Computed values

trigonal InAlNSb in P3m1 / DFT-PBE / density of states within about 0.4 eV of the Fermi level 0.224 states/eV per atom
In2AlGaO6 in R3, 1 + 1 superlattice / PW91 / mean electron mass 0.22 electron masses
Fe2Co2NiPt in P4mm, 2 + 2 superlattice / DFT-PBEsol / density of states within about 0.4 eV of the Fermi level 1.187 states/eV per atom / spin polarisation near the Fermi level -52.03 % / largest spin moment on one atom 2.659 μB
Li in Fm-3m / DFT-PBEsol / density of states within about 0.4 eV of the Fermi level 0.476 states/eV per atom / Drude plasma energy (mean over directions) 6.650 eV / resistivity times mean free path, ρλ (mean over directions) 9.334 10⁻¹⁶ Ω m² [measured: Li (Im-3m): plasma energy = 6.4 eV (Drude fit to optical data)]
PbSiSn2 in R3m / PET-OMAD-S (machine-learned potential) / energy of formation 0.21 eV per atom
hexagonal tungsten sulfide selenide in P$\bar{6}$m2, 2:2 superlattice / GFN1-xTB (tight binding) / volume 17.9 Å³ per atom
Ti2Zr2SiGe in Amm2, 1 + 1 superlattice / PET-OMAD-S (machine-learned potential) / volume 17.6 Å³ per atom
orthorhombic SnPbS$_2$ in Pmn2$_1$, 2:2 superlattice / DFT (LDA) / hole mass (harmonic mean over directions) 0.331 m_e